DFT results

K2ThAs2O6 (R-3m) was studied in HSE06, on the structure from r2SCANh, where its electronic permittivity in HSE06 equals 3.19. K2Mg(TeO3)2 (#166) was studied in HSE06, on the structure from r2SCANh, where its electronic permittivity in HSE06 equals 3.01. Within HSE06, on the structure from r2SCAN+rVV10, SnP2S6 (#146) is found to have an electronic permittivity in HSE06 of 5.81. Experiment gives it an electronic permittivity of 4.551 (single crystal, along c, constant term A). Within HSE06, on the structure from r2SCAN, α-Na3AlF6 is found to have an electronic permittivity in HSE06 of 1.81. Within HSE06, on the structure from r2SCAN, RbClO2 (#63) is found to have an electronic permittivity in HSE06 of 2.38. Within HSE06, on the structure from r2SCAN, Rb2TiO3 (#63) is found to have an electronic permittivity in HSE06 of 3.09. Within HSE06, on the structure from r2SCAN, RbTlC4O4 (#8) is found to have an electronic permittivity in HSE06 of 3.08. Within HSE06, on the structure from r2SCAN+rVV10, NaGeBO4 (R3c) is found to have an electronic permittivity in HSE06 of 2.31. AgSCN (#160) was studied in HSE06, on the structure from r2SCAN, where its electronic permittivity in HSE06 equals 3.16. Ca2V2O7 (#12) was studied in HSE06, on the structure from r2SCAN, where its electronic permittivity in HSE06 equals 3.30. Within HSE06, on the structure from r2SCAN, Rb5Na7Lu4F24 (P2) is found to have an electronic permittivity in HSE06 of 1.97. Pb2GaF7 (#225) was studied in HSE06, on the structure from r2SCAN, where its electronic permittivity in HSE06 equals 3.65.